First-principles data

* In5AgS4Se4 (space group No. 111), Al(In) defect (next to 2 S and 2 Se), 1 in 10: r2SCAN+D3(BJ)-ATM ΔE_sub -0.9 eV
* BaPt3 (space group R-3m), (10-10) surface, 7.9 Å film: r2SCAN surface energy σ 1.5 J/m^2
* Ga3Pt4HfCa2 (space group No. 115), neutral C(i) defect, 30-atom cell: r2SCAN maximum host-atom displacement 0.354 Å
* BiCdS2Cl (space group No. 12): LDA directionally averaged hole effective mass (harmonic mean) 0.915 m_0
* ZnPd2V (space group No. 123), (110) slab, 5.8 Å film: r2SCAN+D3(BJ) electron work function 4.6 eV
* Ga4In4SeTe7 (space group No. 6): LDA theoretical electronic gap between occupied and empty levels 0.174 eV, theoretical maximum gap around the Fermi energy 0.224 eV
* TiTaWMo (space group F-43m): HSE06 D(E) averaged from about 0.4 eV below to about 0.4 eV above E_F 0.988 states/eV per atom
* CuScSrTe3 (space group No. 11), (010) slab, 10.5 Å film: r2SCAN+rVV10 theoretical smallest valence-to-conduction band gap at the same k-point 0.777 eV
* Cd2EuSb2 (space group No. 164): HSE06 (remark: doubtful) theoretical E_gap 0.3 eV [experiment: band gap 0.52 eV (4 K, infrared transmission edge)]
* Al5GaCo6 (space group No. 65): r2SCAN+rVV10 D(E) averaged from about 0.4 eV below to about 0.4 eV above E_F 0.467 states/eV per atom
* NbTaTi3, (110)-cut slab, about 10 Å thick (on the ordered crystal's own axes), with Sc for the outermost Nb: HSE06 electron work function 3.3 eV
* K3Cl2I (space group No. 164), (11-20) slab, 9.2 Å film: r2SCAN theoretical smallest valence-to-conduction band gap at the same k-point 4.327 eV
* AgPdSr2 (space group No. 11), (010) slab, 6.9 Å film: HISS theoretical E_gap 0.0 eV
* ZnMg3O4 (space group No. 8), Au(Mg) defect (site 1 of 3), 1 in 12: PBEsol theoretical maximum gap around the Fermi energy 1.112 eV, theoretical electronic gap between occupied and empty levels 0.000 eV
* Y4Mg5Sr (space group No. 123), neutral V(Mg) defect (site 2 of 3), 40-atom cell, from the pure elements: PBEsol defect formation enthalpy ΔH_f 1.2 eV
* Na2FeSe2 (space group Ibam): HISS (remark: not the ground state) theoretical maximum gap around the Fermi energy 2.355 eV, theoretical electronic gap between occupied and empty levels 2.355 eV, largest local spin magnetic moment μ_spin 3.577 Bohr magnetons